Calculated properties

ZrGa3 (space group I4/mmm) by r²SCAN+rVV10 (remark: doubtful: it includes the strain energy of another functional's geometry) -> energy of formation -0.5 eV/atom
IrPtRh2Ni2Al6 (space group I4mm) by LDA (remark: doubtful: it includes the strain energy of another functional's geometry) -> energy of formation -0.9 eV/atom
Ga2PN (space group C2/m) by PBEsol (remark: doubtful: it relaxed to a cell whose proportions differ from the given one's by over 8%) -> energy of formation -0.2 eV/atom
Ti2CrN3 (space group Immm) by PBE -> energy of formation -1.3 eV/atom
WMo2 (space group Fmmm) by MACE-MPA-0 (machine-learned potential) -> energy of formation 0.0 eV/atom
Al5PAs4 (space group R3m) by PBE -> energy of formation -0.5 eV/atom
MgCd3Zn4O8 (space group Cm) by MACE-MPA-0 (machine-learned potential) -> energy of formation -1.5 eV/atom
Cs3Bi2Br9 (space group P-3m1) by AM05 (remark: doubtful: it includes the strain energy of another functional's geometry) -> energy of formation -1.3 eV/atom
Ga2Al3P2As3 (space group Cm) by revPBE -> energy of formation -0.5 eV/atom
Co2ZnSn (space group P4/mmm) by PBEsol (remark: doubtful) -> energy of formation 0.0 eV/atom
ordered Hf0.5Ti0.5Si2 (space group F222) by RPBE (remark: doubtful: it includes the strain energy of another functional's geometry) -> energy of formation -0.5 eV/atom
platinum diarsenide (space group C2/m) by PBEsol -> energy of formation -0.2 eV/atom; vs experiment: PtAs2 (Pa-3): formation enthalpy = -176 kJ/mol (give or take 0.051, at 298 K, from decomposition pressures by torsion effusion)
Cu2InGaO4 (space group P-3m1) by r²SCAN (remark: doubtful: it includes the strain energy of another functional's geometry) -> energy of formation -1.3 eV/atom
ZrHf3O8 (space group C222) by r²SCAN (remark: doubtful: it includes the strain energy of another functional's geometry) -> energy of formation -3.9 eV/atom
CaFe2PAs (space group I4mm) by PET-OMat-S (machine-learned potential) -> energy of formation -0.7 eV/atom
Mo3WGe4Si4 (space group I4mm) by PBE (remark: doubtful: it includes the strain energy of another functional's geometry) -> energy of formation -0.2 eV/atom